DFT results

## ordered Sn₀.₆Si₀.₄ in #8, neutral tin vacancy (site 5 of 6), 30-atom simulation cell
HSE06 hybrid DFT results
DOS within ~0.4 eV of EF: 0.206 states/eV per atom

## B₆Co₂₁Ga₂ in #225, nickel-for-cobalt substitution (next to 2 B), sublattice concentration 1/21
r2SCAN meta-GGA results
DOS within ~0.4 eV of EF: 0.910 states/eV per atom
spin polarisation in the vicinity of the Fermi level: -59.54 %
net spin magnetic moment per cell: 24.04 μ_B
largest local spin magnetic moment μ_spin: 1.956 μ_B

## Pt3Al in P4/mbm, Au substituting for Pt (site 2 of 3), 1 in 24
r²SCAN+SOC results
DOS within ~0.4 eV of EF: 0.488 states/eV per atom

## YbCuAl2 in C2/m, Hf substituting for Yb (20-fold site), 1 in 9
HSE06 hybrid DFT results
DOS within ~0.4 eV of EF: 0.376 states/eV per atom

## BaPbNb2O6 in P4/mmm
r2SCAN meta-GGA results
DOS within ~0.4 eV of EF: 0.294 states/eV per atom

## Ga₃InZn in #1
HSE03 results
DOS within ~0.4 eV of EF: 0.323 states/eV per atom

## α-B₂Mo in #191, lutetium-for-molybdenum substitution, x_Lu = 5.56%
HSE06 hybrid DFT results
DOS within ~0.4 eV of EF: 0.378 states/eV per atom

## Al₂OSc₆ in #225, selenium-for-oxygen substitution, sublattice concentration 1/4
BEEF-vdW results
DOS within ~0.4 eV of EF: 1.023 states/eV per atom

## O₅Sc₆ in #12, neutral scandium vacancy (site 1 of 2), 33-atom simulation cell
DFT-LDA results
DOS within ~0.4 eV of EF: 0.452 states/eV per atom

## Hf2Ge in I4/mcm
HISS results
DOS within ~0.4 eV of EF: 0.273 states/eV per atom

## ordered NbS₀.₅Se₁.₅ in #187, neutral sulfur on the selenium site (site 3 of 3), 36-atom simulation cell
GFN1-xTB (tight binding) results
DOS within ~0.4 eV of EF: 1.131 states/eV per atom

## Au₇CuIn₂Sb₂ in #12, neutral copper self-interstitial, 24-atom simulation cell
HISS results
remark: doubtful: the cells may differ in a second way, such as a distortion that only some of them made, so their differences needn't come from the stated change
DOS within ~0.4 eV of EF: 0.298 states/eV per atom

## O₇Ru₂Y₂ pyrochlore
BEEF-vdW results
DOS within ~0.4 eV of EF: 0.650 states/eV per atom
spin polarisation in the vicinity of the Fermi level: -30.05 %
largest local spin magnetic moment μ_spin: 0.916 μ_B
observed: ordered moment 1.36 μB (cubic pyrochlore, for Ru, neutron powder diffraction)

## Se₄V₅ in #87, yttrium-for-vanadium substitution (12-fold site), sublattice concentration 1/15
r2SCAN meta-GGA results
DOS within ~0.4 eV of EF: 0.738 states/eV per atom

## LiN₂U in #141, carbon-for-nitrogen substitution, sublattice concentration 1/16
DFT (PBEsol) results
DOS within ~0.4 eV of EF: 0.912 states/eV per atom
spin polarisation in the vicinity of the Fermi level: 61.37 %
net spin magnetic moment per cell: 7 μ_B
largest local spin magnetic moment μ_spin: 0.779 μ_B

## C₇Hf₂Ta₅ in #166, tungsten-for-tantalum substitution (site 1 of 3), x_W = 20%
DFT (PBEsol) results
DOS within ~0.4 eV of EF: 0.289 states/eV per atom

## GeIrTi in #62, neutral titanium on the germanium site, 24-atom simulation cell
HSE06 hybrid DFT results
DOS within ~0.4 eV of EF: 0.442 states/eV per atom

## Y4PdGa12 in Im-3m
r²SCAN+D3(BJ)-ATM results
remark: doubtful
DOS within ~0.4 eV of EF: 0.230 states/eV per atom

## MgRh₂ in #227, indium-for-magnesium substitution, sublattice concentration 1/8
DFT (PBEsol) results
DOS within ~0.4 eV of EF: 0.997 states/eV per atom

## Cu₁₀ISn₅Te₁₄ in #1
HSE12s results
remark: doubtful: the average over energy may be far from the value at the Fermi level itself, and can even change the other way
DOS within ~0.4 eV of EF: 0.143 states/eV per atom

## Ge₅Sn in #25, neutral tin vacancy, 24-atom simulation cell
r2SCAN meta-GGA results
DOS within ~0.4 eV of EF: 0.217 states/eV per atom

## Al₁₃Co₄ in #58, mercury-for-aluminum substitution (site 8 of 15), sublattice concentration 1/78
DFT-LDA results
DOS within ~0.4 eV of EF: 0.313 states/eV per atom

## AgGa₄Ir₃Sr₂ in #115
r²SCAN+D3(BJ) results
DOS within ~0.4 eV of EF: 0.445 states/eV per atom

## Ti8Al3 in C2/m, neutral Ti vacancy (site 1 of 4), 33-atom cell
r2SCAN meta-GGA results
DOS within ~0.4 eV of EF: 1.011 states/eV per atom